Calculated properties

## CsRbTl2BrCl5 (space group Imm2)
HSE results
calculated electronic band gap: 1.33 eV

## YTaO4 (space group P21)
GGA-PBEsol results
calculated electronic band gap: 3.11 eV
experimental value: YTaO4 (P2/c): optical gap 5.1 eV (at an unstated temperature, from absorption and luminescence, on a powder)

## monoclinic HfZrO₄ (space group P2₁)
GGA-PBEsol results
calculated electronic band gap: 3.68 eV

## trigonal CsRbPb₂Sn₂O₇ (space group P3)
mBJ results
calculated electronic band gap: 3.89 eV

## tetragonal Ba₂HfZrO₆ (space group P4/mmm)
GW (G0W0 from PBE) results
calculated electronic band gap: 4.85 eV

## orthorhombic SrPbZrTiO₆ (space group Pmm2)
RPBE results
calculated electronic band gap: 2.45 eV

## TiNbO4 (space group Imm2), (100) surface, 3.9 Å film
DFT-LDA results
calculated electronic band gap: 0.00 eV

## Zr₃Si₂, (100)-oriented film, ≈11-Å-thick layer
GGA-PBEsol results
calculated electronic band gap: 0.00 eV

## hexagonal Cs₅AgS₃ (space group P6̄2m)
GGA-PBE results
calculated electronic band gap: 0.92 eV

## cristobalite SiO₂(100) surface (space group P4₁2₁2), film thickness 7.6 Å
HSE results
calculated electronic band gap: 7.44 eV
experimental value: bulk SiO2 (phase not stated): band gap 9.0 eV (indirect)

## wurtzite ZnO(101̄0) surface (space group P6₃mc), film thickness 8.5 Å
HSE06@PBE results
calculated electronic band gap: 2.62 eV
experimental value: bulk ZnO (wurtzite, P63mc): band gap 3.37 eV

## AlInGa4P4As2 (space group Cm), (010) surface, 5.9 Å film
HSE06@PBE results
calculated electronic band gap: 0.71 eV

## monoclinic In₃GaSc₂N₆ (space group Cm)
HSE results
calculated electronic band gap: 2.28 eV

## CaC₂-II(010) surface (space group C2/c), film thickness 8.2 Å
r²SCAN results
calculated electronic band gap: 2.47 eV

## WMoTeS₃, 2D sheet
GGA-PBE results
calculated electronic band gap: 1.51 eV

## tetragonal PbTiO₃
r2SCANh results
calculated electronic band gap: 2.78 eV

## monoclinic TaWMo₂S₈ (space group Cm), 2D sheet, 1-layer-thick film
r2SCAN+D3(BJ) results
calculated electronic band gap: 0.00 eV

## trigonal In₂GaN₃(112̄0) surface (space group P3m1), film thickness 6.8 Å
HSE results
calculated electronic band gap: 1.65 eV

## trigonal PbBrI (space group P3m1), 2D sheet, 3-layer slab
PW91 results
calculated electronic band gap: 2.28 eV

## Ga2PAs (space group P3m1), (11-20) surface, 5.9 Å film
GLLB-SC results
calculated electronic band gap: 1.80 eV
experimental value: bulk Ga2PAs (alloy, F-43m): band gap 2.0 eV (300 K)

## rhombohedral PtTe(112̄0) surface (space group R3̄m), film thickness 7.9 Å
DFT-LDA results
calculated electronic band gap: 0.00 eV
experimental value: bulk PtTe (R-3m): band gap 0 eV (a metal, no gap)

## monoclinic Ge₂Sc₂Se₂Te₃(010) surface (space group Cm), film thickness 11.4 Å
GGA-PBE results
calculated electronic band gap: 0.85 eV

## CaSeO3 (space group Pnma)
HSE06@PBE results
calculated electronic band gap: 5.61 eV

## monoclinic GeBiSbTe₄ (space group Pm), 2D sheet, 2-layer slab
r²SCAN results
remark: doubtful: so small a gap may close between the k-points
calculated electronic band gap: 0.05 eV
experimental value: bulk GeBiSbTe4 (trigonal, R-3m): band gap 0.2 eV